compound  symmetry  case  observed  theory  remark  result
V4Co3AgO12  C2/m  -  -  PBE+U  -  length of lattice vector a 10.35 Å; lattice parameter b 7.574 Å; unit-cell edge length c 7.325 Å; angle between the a and c axes of the conventional cell 134.2 °
1T-SnSe2  P-3m1  +0.5% uniaxial strain along [1-100]  unstrained SnSe2 (CdI2-type layered, P-3m1): a = 3.83 Å (single crystal, HRTEM); unstrained SnSe2 (trigonal, P-3m1): density 6.01 g/cm³  PBE+D3(BJ)  -  length of lattice vector a 3.848 Å; unit-cell edge length c 5.986 Å; ρ 6.001 g/cm3; mean nearest-neighbor separation 2.727 Å; d_min(Se–first shell) 2.727 Å; first-shell Se bond distance (max.) 2.733 Å
GeSc2Se2Te2  Imm2  at 2 GPa  -  PBE  -  length of lattice vector a 5.587 Å; lattice parameter b 5.745 Å; unit-cell edge length c 11.21 Å; ρ 5.316 g/cm3; mean nearest-neighbor separation 2.699 Å; d_min(Ge–first shell) 2.616 Å
MnFe2CoNi8  P4/mmm  -1.5% uniaxial strain along [001]  -  PBE  -  length of lattice vector a 3.563 Å; unit-cell edge length c 10.53 Å; ρ 8.632 g/cm3; mean nearest-neighbor separation 2.488 Å; d_min(Fe–first shell) 2.480 Å; first-shell Fe bond distance (max.) 2.519 Å
SrCa3F8  Pm-3m  +3% uniaxial strain along [111]  -  PBEsol  -  length of lattice vector a 5.537 Å; ρ 3.524 g/cm3; mean nearest-neighbor separation 2.366 Å; d_min(F–first shell) 2.357 Å; first-shell F bond distance (max.) 2.850 Å; average strain perpendicular to the loading direction -0.949 %
cubic Rb3Bi  Fm-3m  +1.5% uniaxial strain along [111]  unstrained Rb3Bi (BiF3 type, Fm-3m): a = 8.98 Å (high-temperature phase, above 503 K); unstrained Rb3Bi (cubic, Fm-3m): density 4.27 g/cm³ (X-ray density)  r²SCAN  -  length of lattice vector a 9.034 Å; ρ 4.193 g/cm3; mean nearest-neighbor separation 3.896 Å; d_min(Bi–first shell) 3.895 Å; first-shell Bi bond distance (max.) 3.963 Å; average strain perpendicular to the loading direction -0.184 %
trigonal Se  P3_121  +2% uniaxial strain along [11-20]  unstrained Se (trigonal chain structure, P3121): a = 4.368, c = 4.958 Å (x-ray diffraction)  r²SCAN+D3(BJ)  doubtful  length of lattice vector a 4.309 Å
Zn2SSe  P3m1  at 1.5 GPa  -  PBEsol  -  length of lattice vector a 3.854 Å; unit-cell edge length c 6.340 Å; ρ 4.923 g/cm3; mean nearest-neighbor separation 2.336 Å; d_min(Zn–first shell) 2.305 Å; first-shell Zn bond distance (max.) 2.429 Å
MgGeO2  C2/m  at 20 GPa  -  rev-vdW-DF2  -  length of lattice vector a 4.142 Å; lattice parameter b 4.075 Å; unit-cell edge length c 9.684 Å; ρ 5.254 g/cm3; mean nearest-neighbor separation 1.990 Å; d_min(Mg–first shell) 2.038 Å
CsGd2Ag3Se5  Cmcm  -  a = 4.294, c = 17.501 Å (153 K, X-ray diffraction, on the paper's own axes)  PBE+U  -  length of lattice vector a 4.358 Å; lattice parameter b 15.62 Å; unit-cell edge length c 17.74 Å
Ni3Fe  R-3m  -  -  PBEsol  -  length of lattice vector a 2.461 Å; unit-cell edge length c 24.18 Å; ρ 9.111 g/cm3; mean nearest-neighbor separation 2.461 Å; d_min(Ni–any atom) 2.461 Å
FeMn2Ti2O8  Cmce  -  -  PBE+U  -  length of lattice vector a 6.162 Å; lattice parameter b 12.01 Å; unit-cell edge length c 8.403 Å